Zn5Sr [P6/mmm] / r2SCAN / intrinsic resistivity at 300 K: 15 μΩ cm
BaGaGe2As3 [Pnma] / r2SCAN+rVV10 / volume: 24 Å3/atom
Al2Cu2Te3Se [C2] / r2SCAN+rVV10 / ΔH_f: -0.5 eV/atom
ScSbO4 [Cmmm] / r2SCAN+rVV10 / ΔH_f: -2.6 eV/atom
CsAlO2 [Fd-3m], no spin / r2SCAN / ρ: 4.74 g/cm³
Sn5Pt3Nd2(041) surface [Cmc2_1] / r2SCAN / surface energy σ: 0.9 J/m^2
TiMoAs2 [Pmc21] / r2SCAN / ΔH_f: -0.7 eV/atom
PbMg2O4 [Pbam] / Meep, on r2SCAN with the gap of HSE06 / wire-grid PER at 193 nm: 13.8 dB / transmittance of the wire-grid polariser at a wavelength of 193 nm: 45 %
stannite ZnCu2GeS4 / phonons at Γ and the response to a field (r2SCAN) / static permittivity entered in the AMSET transport calculation: 10.4 / effective polar optical phonon energy: 36 meV
Y3Sb5O12 [I-43m] / r2SCAN with the gap of HSE06, with independent particles / maximum principal index of refraction at λ = 450 nm: 2.26
LiNiPO4 [Cmcm] / r2SCAN+U with the gap of HSE06, with independent particles / optical constant k of the film at 193 nm: 0.25 / n (film, λ = 193 nm): 1.91
AuThSi(11-22) surface [P-6m2] / r2SCAN / WF: 3.5 eV
Mg2VO3 [I4/mmm] / r2SCAN / maximum atomic magnetic moment μ_max: 2.12 μ_B / μ_0M: 0.00 T / energy by which FM order is favored over the best competing order: -255 meV per magnetic atom
CoTiZr [Imma] / r2SCAN / shear elastic modulus: 69 GPa / Young's modulus E: 174 GPa
Mg2NbN3 [C2/c] / r2SCAN / lattice thermal conductivity along the most conductive direction at room temperature (BTE, r2SCAN): 31.97 W/(m K) / lattice thermal conductivity enhancement on isotopic purification at room temperature (r2SCAN): 1.27 %
ZnMg2S3 [Cc] / Boltzmann equation in the hybrid HSE06 / anisotropy factor κ_lat(max)/κ_lat(min) at room temperature from the BTE with the HSE06 hybrid functional: 1.20 / κ_L along the lowest-κ direction at room temperature (HSE06, BTE): 11.61 W/(m K) / mean ratio of phonon linewidth to phonon frequency at room temperature from the Boltzmann equation with HSE06 force constants: 0.86 % / mean phonon thermal conductivity at room temperature from Boltzmann transport with the HSE06 hybrid functional: 12.80 W/(m K) / average lattice thermal conductivity at room temperature for a grain size of 20 nm (HSE06): 3.38 W/(m K)
Al5Ca5Sb [P-6m2] / r2SCAN / ΔH_f: -0.5 eV/atom
SrZrO3 [Pnma], temperature: 300 / Boltzmann equation in PBEsol / average lattice thermal conductivity at room temperature from the Boltzmann transport equation (PBEsol): 3.49 W/(m K) / phonon thermal conductivity κ_ph in the direction where it is lowest, from the Boltzmann equation with the PBEsol functional at room temperature: 3.40 W/(m K) / lattice thermal conductivity anisotropy κ_max/κ_min at room temperature (PBEsol, BTE): 1.07 / mean relative phonon linewidth at room temperature (BTE, PBEsol): 3.51 % / κ_C/(κ_P + κ_C) at room temperature (PBEsol phonon BTE): 17.04 %; vs experimental value: thermal conductivity 0.0226 W/(cm K) (ceramic, 298.2 K, 88% dense)
alpha-PbO2-type GeO2 [Pbcn] / r2SCAN / volume: 9 Å3/atom; vs experimental value: GeO2 (P42/mnm): volume 9.26 Å³/atom (diffraction)
W5Ta6Ti [Immm] / Eliashberg theory (on r2SCAN's linear response, with PBEsol's spin-orbit correction) / λ⟨ω²⟩ (r2SCAN, with any SOC correction): 144 meV² / logarithmically averaged phonon energy ħω_log: 16.5 meV
layered perovskite TiSr2O4 / r2SCAN / K_0: 139 GPa
CuPO3F [P-1] / r2SCAN+U+rVV10 / shear elastic modulus: 19 GPa / Young's modulus E: 48 GPa
Bi2MgO6 [P42/mnm] / r2SCAN / magnetic moment: 0.0 μB/atom
Ga2Pd2Sr [P4/nmm] / linear response in r2SCAN / λ_ep: 0.63